First-principles data

compound & symmetry & system & functional & remark & top zone-centre optical mode [cm^-1] & expt. \\
\hline
CrAuO2 & R-3m, #166 & - & SevenNet-l3i5 (machine-learned potential) & not the ground state; without LO-TO splitting & 560 & - \\
AlInPAs & P3m1, #156 & under biaxial strain of -2.4% in the (0001) plane, other dimensions fixed & PET-OMAD-S (machine-learned potential) & without LO-TO splitting & 412 & - \\
CsAu3O2 & P-3m1 & - & GGA-PBEsol & without LO-TO splitting & 535 & - \\
GaAl2As3 & I-4m2, #119 & under biaxial strain of +3% in the (110) plane, other dimensions fixed & DFT-LDA & without LO-TO splitting & 368 & - \\
Co3RuLi4O8 & R-3m, #166 & - & CHGNet 0.3.0 (machine-learned potential) & without LO-TO splitting & 568 & - \\
rock-salt ZrN & Fm-3m, #225 & - & r²SCAN & without LO-TO splitting & 489 & - \\
ferroelectric LiNbO3 & R3c & at 6 GPa & SevenNet-0+D3(BJ) (machine-learned potential) & without LO-TO splitting & 869 & LiNbO3 (R-3) at ambient pressure: highest zone-centre phonon 738 cm⁻¹ (powder, Raman scattering) \\
BiTeI & - & freestanding sheet, biaxial strain ε∥ = -0.75% & GGA-PBE & without LO-TO splitting & 150 & - \\
rock-salt VC & Fm-3m, #225 & ε_biax = -2% in the (001) plane & GGA-PBEsol & without LO-TO splitting & 641 & - \\
SiGe & Cm & +1.6% biaxial strain in the (010) plane, other dimensions held & Tersoff (force field) & without LO-TO splitting & 491 & Si0.5Ge0.5 (diamond-type random alloy, Fd-3m): highest zone-centre phonon 490 cm⁻¹ (film, 300 K, Raman scattering) \\
AlGa2InO6 & Cm, #8 & - & MACE-MPA-0 (machine-learned potential) & without LO-TO splitting & 740 & - \\
Zr2PbSnO6 & Pmm2, #25 & - & MACE-MPA-0 (machine-learned potential) & without LO-TO splitting & 664 & - \\
Cd6S2Se3Te & P31m, #157 & - & GGA-PBEsol & without LO-TO splitting & 276 & - \\
MoSeTe & P-3m1, #164 & ε_biax = +3% in the (0001) plane & PBE+D3(BJ) & without LO-TO splitting & 314 & - \\
ordered AlTe0.5Se0.5 & R3m, #160 & - & PET-OMAD-S+D3(BJ) (machine-learned potential) & without LO-TO splitting & 444 & - \\
SnMg2SiN4 & I-4, #82 & - & SevenNet-0 (machine-learned potential) & without LO-TO splitting & 771 & - \\
TiCu & R-3m & - & SevenNet-l3i5 (machine-learned potential) & without LO-TO splitting & 172 & - \\
ordered InSe0.5S0.5 & - & freestanding sheet & revPBE+D3(BJ) & without LO-TO splitting & 278 & - \\
ordered Sc0.5In0.5N & P-3m1, #164 & - & PET-OMat-S (machine-learned potential) & without LO-TO splitting & 607 & - \\
RuZrN2 & R-3m, #166 & - & PET-OMat-S (machine-learned potential) & without LO-TO splitting & 595 & - \\
RuNi & P4/mmm, #123 & at the lattice parameters of NiFe & GGA-PBEsol & without LO-TO splitting & 316 & - \\
HfSiO4 & Cmmm, #65 & -1.5% uniaxial strain parallel to [001] & GGA-PBE & without LO-TO splitting & 835 & unstrained HfSiO4 (I41/amd): highest zone-centre phonon 1018 cm⁻¹ (Raman spectroscopy) \\
ZrHfCa2O6 & P4/mmm, #123 & - & MACE-MPA-0 (machine-learned potential) & without LO-TO splitting & 833 & - \\
AlAuY & F-43m, #216 & - & r²SCAN & without LO-TO splitting & 211 & - \\